Formula, Space group, Case, Theory, Remark, Result, expt.
tetragonal Ca₂InSn₂, "P4/mnc, #128", -, hybrid DFT (HSE06), -, calculated band gap 0.00 eV, -
orthorhombic SrCdI₄, "Cmcm, #63", (1 3 0) facet, r2SCAN+rVV10, perhaps lowered by a distortion, surface energy 0.23 J/m2, -
orthorhombic ScV₂Ge, "Cmcm, #63", -, "PET-OMat, harmonic, on a structure that the potential relaxed and DFT didn't", -, "lowest optical phonon at Γ (negative if imaginary) by a learned potential 74 cm⁻¹; highest phonon at Γ without the LO shift by a learned potential 290 cm⁻¹; lowest phonon among the waves that double the cell (negative if imaginary) by a learned potential 43 cm⁻¹; most imaginary phonon (negative, or 0 if there is none) by a learned potential 0 cm⁻¹; top of the phonon spectrum by a learned potential 295 cm⁻¹; mean phonon frequency by a learned potential 193 cm⁻¹", -
Ti2AuZnSb3, Cm, -, DFT (r2SCAN), -, largest atomic moment 0.53 μB; magnetisation 0.00 T; size of the spin polarisation at Fermi level 0.00 %; lead of parallel spins over the best other order -18 meV per magnetic atom, -
orthorhombic ZrReB₄, "Cmmm, #65", -, DFT (r2SCAN), -, shear modulus 196 GPa; Young's modulus 477 GPa, -
monoclinic Zr₅Se₈, "Cm, #8", -, r2SCAN+rVV10, -, calculated band gap 0.00 eV, -
monoclinic Ba₂La₂NbAs₅, "P2₁/m, #11", -, DFT (r2SCAN), -, volume 31.4 Å³/atom, -
orthorhombic copper pyroarsenate, "Fdd2, #43", -, r2SCAN+U, -, largest atomic moment 0.74 μB; magnetisation 0.00 T; lead of parallel spins over the best other order -5 meV per magnetic atom, -
c-boron nitride, -, (1 1 0) facet, DFT (r2SCAN), -, surface energy 2.98 J/m2, -
orthorhombic NaLaRu₄As₄, "Cmmm, #65", -, DFT (r2SCAN), -, shear modulus 44 GPa; Young's modulus 113 GPa, -
fluorite-type nickel disilicide, -, -, DFT (r2SCAN), -, volume 13.0 Å³/atom, volume = 13.17 Å³/atom (diffraction)
YRu3P4, P-6m2, -, r2SCAN+rVV10, -, volume 15.8 Å³/atom, -
orthorhombic InNbO₂F₂, "Pna2₁, #33", -, hybrid DFT (HSE06), -, calculated least direct gap 3.08 eV; density 4.84 g/cm³; energy above competing phases 63 meV/atom, -
monoclinic GeMoO₄, "Pc, #7", -, DFT (r2SCAN), -, density 6.34 g/cm³; energy above competing phases 17 meV/atom; cohesive energy 5.43 eV/atom; states at Fermi level 0.08 per eV per atom, -
monoclinic GeSiON₂, "Cm, #8", -, hybrid DFT (HSE06), -, calculated least direct gap 5.26 eV, -
CaRuSb2Te6, Pmn21, -, DFT (r2SCAN), -, formation energy -0.49 eV/atom, -
hexagonal Zr₂FeN, "P6₃/mmc, #194", -, DFT (r2SCAN), -, calculated band gap 0.00 eV, -
cubic CaSn₃, "Pm3̄m, #221", -, DFT (r2SCAN), -, density 6.18 g/cm³; energy above competing phases 53 meV/atom; cohesive energy 3.32 eV/atom; states at Fermi level 0.24 per eV per atom, density = 6.01 g/cm³ (273 K)
tetragonal LiMg₆GaO₈, "P4/mmm, #123", -, DFT (r2SCAN), -, net magnetic moment 0.00 μB/atom, -
orthorhombic Ti₂SiN₄, "Pmma, #51", -, DFT (r2SCAN), -, volume 10.0 Å³/atom, -
trigonal manganese ferrite, "P3̄m1, #164", -, r2SCAN+U+rVV10, -, formation energy -1.73 eV/atom, "MnFe2O4 (spinel, Fd-3m): formation enthalpy = -293.5 kcal/mol, or -1.818 eV/atom (298 K, galvanic cell EMF)"
rhombohedral MgGe₂Bi₂, "R3̄m, #166", -, r2SCAN+rVV10, -, formation energy 0.15 eV/atom, -
FeV2O5, P-1, -, r2SCAN+U, -, volume 12.2 Å³/atom, -
3R-copper indium oxide, -, (011̄2) facet, r2SCAN+U+rVV10, -, surface energy 0.98 J/m2, -